DFT results

compound	symmetry	system	functional	remark	E_vac − E_VBM [eV]	measured
CaF2	-	(111) film, about 13 Å thick	r2SCAN	-	8.48	-
WMoS4	Pmmn	sheet, 1 layer	LDA	-	5.87	-
Al2GaSbAs2(100)	I-4m2	6.3 Å thick film	r2SCAN	-	5.13	-
gallium bismide (GaBi)	-	(110)-oriented film, roughly 9 Å in thickness, outermost Bi sites occupied by As	PBE	-	4.40	-
ZnCd2Te3(100)	I-4m2	6.7 Å thick film	revPBE+D3(BJ)	-	5.06	-
In2NP(11-20)	P3m1	5.8 Å thick film	r2SCAN	-	5.34	-
diamond cubic elemental silicon(001)	Fd-3m	hydrogen-terminated film, 12.3 Å thick	SCAN	-	5.22	-
BiSbTe3	R3m	sheet, 3 layers	r2SCAN+D3(BJ)	doubtful	4.87	-
LiC	Immm	(010) surface, 12.1 Å film	PBEsol	-	6.21	-
rock-salt lead(II) selenide(110)	-	11.0 Å thick film	rVV10	-	4.63	-
AgAlSSe	Cc	(010) surface, 4.1 Å film	PBE	-	6.29	-
AlGaInP3(010)	Cm	3.9 Å thick film	r2SCAN+D3(BJ)	-	5.94	-
AgLi2Sb(100)	Cmcm	8.1 Å thick film	HSE06@PBE	-	3.71	-
4H-tin(IV) sulfide	-	freestanding sheet, number of layers: 2	PBEsol+D3	-	7.01	SnS2 (P-3m1): ionisation energy = 6.44 eV (single crystal, 300 K, slight surface contamination, possible band bending, XPS)
Bi2Sb2Se3Te3(010)	Cm	6.3 Å thick film	PBEsol	-	4.71	-
gallium monosulfide (GaS)	R-3m	freestanding sheet, number of layers: 2	PBE+D4	-	5.92	GaS (P63/mmc): ionisation energy = 6.5 eV (ultraviolet photoemission in ultrahigh vacuum)
tetragonal SiS2	I-42d	(110) surface, 17.1 Å film	PBE0@PBE	-	7.81	-
arsenic(III) selenide (As2Se3)	-	freestanding sheet	PBE+D3(BJ)	-	4.94	-
AgInTe2	R3m	(11-20) surface, 9.2 Å film	PBE+D3(BJ)	-	4.93	-
wurtzite InAs	P63mc	(10-10) surface, 3.7 Å film	PBE	-	4.96	InAs (F-43m): ionisation energy = 5.42 eV
WMoO6	Pmn21	sheet, 1 layer	HSE06@PBE	doubtful	9.92	-
gallia (Ga2O3)	R-3	(11-20)-oriented surface, 10.2 Å thick film	RPBE	-	7.44	-
CdI2-type hafnium(IV) selenide	-	freestanding sheet, number of layers: 2	rev-vdW-DF2	-	5.69	-
ZrO2	P42/nmc	(100) surface, 10.8 Å film	HSE06@PBE	-	6.97	-